{"formula": "Ba2PbZn", "sg": "No. 225", "xc": "PBEsol+D3(BJ)", "isotropic shear modulus μ (Hill approximation) [GPa]": 21.29, "VRH Young's modulus [GPa]": 53.62, "stiffness matrix element C11 [GPa]": 54.09, "stiffness matrix element C12 [GPa]": 28.68, "stiffness matrix element C44 [GPa]": 30.08, "Hill-averaged Poisson ratio": 0.260}
{"formula": "β-erbium dihydride", "xc": "PBEsol+SOC", "density of states N(E) averaged over approximately EF ± 0.2 eV [states/eV per atom]": 1.862, "largest on-site spin moment [Bohr magnetons]": 2.387, "maximum magnitude of the site-projected orbital moment [Bohr magnetons]": 3.395, "experimental value": "ordered moment 2.75 μB (powder, for Er, 166Er Mössbauer hyperfine field)"}
{"formula": "magnesium aluminum oxide", "sg": "No. 74", "xc": "MN12-SX", "calculated min. direct gap [eV]": 7.012}
{"formula": "CuO6Y3", "sg": "No. 2", "xc": "MACE-MPA-0 (machine-learned potential)", "volume [Å³/atom]": 13.4}